Formula; Space group; Case; Functional; Remark; Result; experiment
CrSi2; Fddd; +3% biaxial strain in the (001) plane; GAM; without LO-TO splitting; highest optical phonon frequency at Γ 568 cm^-1; unstrained CrSi2 (P6422): highest zone-centre phonon 456 cm⁻¹ (single crystal, 295 K, circularly polarised Raman)
Li2TlGaS4; I-4; -; r²SCAN; -; "min. optical phonon freq. at Γ (imag. as negative) 79.19 cm^-1; mean clamped-ion dielectric constant 5.257; zero-frequency electronic refractive index (directional average) 2.293; birefringence Δn (n_e − n_o) 0.098"; -